Computed values

Compound, Space group, Case, Functional, Result, measured
ordered NaMg0.5Cd0.5, "P6_3/mmc, no. 194", -, PET-MAD-S 1.6 (machine-learned potential), lowest zone-center optical phonon frequency (negative if imaginary) 40.28 cm^-1, -
HgGeTe2, -, 2D slab, PBEsol, a-axis length 4.341 Å; average distance from each atom to its closest neighbor 2.701 Å; thickness excluding van der Waals radii 4.976 Å; shortest bond length from Ge to its first coordination sphere 2.634 Å; longest Ge bond length in the first coordination shell 2.816 Å, -
Sr3As4, "Fdd2, no. 43", -, r²SCAN, conduction-band effective mass 0.38 m0, -
trigonal tellurium, "P3_221, no. 154", -, PET-MAD-S 1.6 (machine-learned potential), isotropic shear modulus μ (Hill approximation) 8.21 GPa; E_Hill 21.35 GPa; elastic stiffness c11 22.61 GPa; elastic stiffness c12 9.06 GPa; elastic stiffness c13 17.69 GPa; elastic stiffness c33 45.56 GPa, "shear modulus 16 GPa (trigonal), Young's modulus 41 GPa, C11 32.7 GPa (trigonal, single crystal, constant electric field), C12 9 GPa (single crystal, 293 K, ultrasonic), C13 25.7 GPa (single crystal), C33 71.7 GPa (single crystal)"
ThPb, "Pm-3m, no. 221", -, PET-MAD-S 1.6 (machine-learned potential), ΔE (vs. I41/amd phase) 36.27 meV/atom, -
low quartz (silica), -, "+2% biaxial strain in the (0001) plane, other dimensions held", rev-vdW-DF2, calculated bandgap energy 6.1 eV, "unstrained SiO2 (quartz, P3121): band gap 9.0 eV (approximate)"
CsCl-type PdAl, -, -, r²SCAN, average volume per atom 14 Å^3/atom, -
NbOTe, -, "sheet, on the lattice of NbOSe", PBEsol, calculated bandgap energy 0.0 eV, -